First-principles data

compound  space group  case  method  result  lab value
ω-Ti  -  ε_[11-20] = -0.5%, uniaxial  DFT-PBE  lattice parameter c 2.834 Å; ρ_calc 4.647 g/cm^3; mean distance to the closest neighbouring atom 2.701 Å; shortest Ti–neighbor distance in the first coordination shell 2.635 Å; maximum first-shell bond length around titanium 3.004 Å; avg. transverse strain ε_T 0.129 %  unstrained Ti (P63/mmc): density 4.5 g/cm³ (298 K); unstrained Ti (ω, hP2, P6/mmm): a = 4.625, c = 2.813 Å (metastable, decompressed)
cubic Rb2PtI6  -  under biaxial strain of -3% in the (001) plane  DFT-HSE06  computed direct band gap 0.937 eV  unstrained Rb2PtI6 (Fm-3m): optical gap 1.33 eV (powder)
Cs2CdSe2O6  R-3m  under biaxial strain of -0.75% in the (10-10) plane  DFT-PBE  computed energy band gap 4.07 eV  -
LuOs3B2  P6/mmm  +0.8% biaxial strain in the (10-10) plane  r²SCAN+SOC  computed energy band gap 0.00 eV  unstrained LuOs3B2 (P6/mmm): band gap 0 eV (a metal, no gap)
LiCl (lithium chloride)  I4/mmm  -  r²SCAN+rVV10  cell volume per atom 19.6 Å^3/atom  LiCl (Fm-3m): volume 17.00 Å³/atom (diffraction)
spinel CdAl2S4  -  -  SevenNet-0 (machine-learned potential)  cell volume per atom 19.9 Å^3/atom  CdAl2S4 (I-4): volume 22.82 Å³/atom (diffraction)
MoNi2Sn  Fm-3m  +1% biaxial strain in the (001) plane  LDA (VWN)  magnetic moment per atom 0.15 μB per atom  -
CdSn2O3 (cadmium tin oxide)  C2/m  ε_[010] = -1.2%, uniaxial  DFT-PBEsol  m_e* 0.41 m_0  -
ZrTiSi2  Pmc21  +2.4% biaxial strain in the (001) plane  WC  N(E) within ~0.2 eV of E_F 0.307 states/eV per atom  -
GeCPb6  Cm  -  DFT-PBEsol  cell volume per atom 27.4 Å^3/atom  -
Ti3Nb2CN4  R3m  ε_[0001] = +2%, uniaxial  DFT-PBE  computed energy band gap 0.00 eV  -
MnFe3  Pmm2  +1.6% biaxial strain in the (010) plane, other dimensions held  PET-OMat-S (machine-learned potential)  E_strained − E_unstrained 7.229 meV/atom; average in-plane stress (σ_xx + σ_yy)/2 (tensile > 0) 5.776 GPa  -
Y2MnFeO6  Fm-3m  on the lattice of La2MnFeO6  DFT-r2SCAN  magnetic moment per atom 0.71 μB per atom  -
HfZrN2  P4/mmm  -  LAK  N(E) within ~0.2 eV of E_F 0.299 states/eV per atom; avg. Fermi velocity v_F 10.38 10⁵ m/s  -
Al5C3N  P63/mmc  +2% [0001] uniaxial strain, lateral dimensions fixed  DFT-PBEsol  mean distance to the closest neighbouring atom 1.967 Å; shortest N–neighbor distance in the first coordination shell 1.924 Å; maximum first-shell bond length around nitrogen 2.046 Å  -
Ta4MoS8  P-3m1  +2.25% uniaxial strain along [0001], other dimensions held  PBE+D3(BJ)  N(E) within ~0.4 eV of E_F 0.487 states/eV per atom; E_strained − E_unstrained 1.641 meV/atom; uniaxial normal stress (compression negative) 1.402 GPa  -
Ta2Nb2VMoN6  P-6  -  DFT-PBE  cell volume per atom 11.2 Å^3/atom  -
ordered Mg0.25Zn0.75O  P3m1  (0001) biaxial strain, ε_∥ = +3%, ε_⊥ = 0  PBE+D4  computed direct band gap 1.022 eV  Mg0.25Zn0.75O (alloy, P63mc): band gap 3.83 eV (film, optical absorption)
hexagonal Ge2Sb2Te5  P-3m1  -  rVV10  lowest Γ-point phonon frequency excluding acoustic modes (imaginary reported as negative) -58.80 1/cm  -
famatinite (Cu3SbS4)  -  under biaxial strain of -0.75% in the (001) plane  DFT-r2SCAN  length of lattice vector a 5.331 Å; lattice parameter c 10.84 Å; ρ_calc 4.749 g/cm^3; mean distance to the closest neighbouring atom 2.303 Å; shortest S–neighbor distance in the first coordination shell 2.283 Å; maximum first-shell bond length around sulfur 2.434 Å  unstrained Cu3SbS4 (I-42m): a = 5.387, c = 10.748 Å (powder, combined X-ray and neutron Rietveld refinement); unstrained Cu3SbS4 (famatinite, I-42m): density 4.52 g/cm³ (given as specific gravity)
CsCl-type RhAl  -  at 5 GPa  DFT-PBE  N(E) within ~0.2 eV of E_F 0.255 states/eV per atom; avg. Fermi velocity v_F 5.903 10⁵ m/s  -
Hf-Ta compound HfTa  R-3m  -  DFT (LDA)  cell volume per atom 19.0 Å^3/atom  -
SnGeO3  C2/m  under biaxial strain of +1.5% in the (001) plane  rev-vdW-DF2  computed energy band gap 0.84 eV  -
Ni2GeSi  Pmc21  -1.5% biaxial strain in the (001) plane  PBE+rVV10L  cell volume per atom 12.7 Å^3/atom  -